Calculated properties

At the PBEsol+D3(BJ) level, hexagonal Ca$_{2}$Cl$_{3}$Br in P$\bar{6}$m2 shows a cell volume per atom of 33.3 A^3/atom.
According to DFT-PBEsol, tetragonal lanthanum copper oxyselenide (LaCuOSe) in P4/nmm (-1% biaxial strain in the (110) plane) has a cell volume per atom of 17.2 A^3/atom. Experiment gives unstrained LaCuOSe (P4/nmm) a volume of 18.19 Å³/atom (diffraction).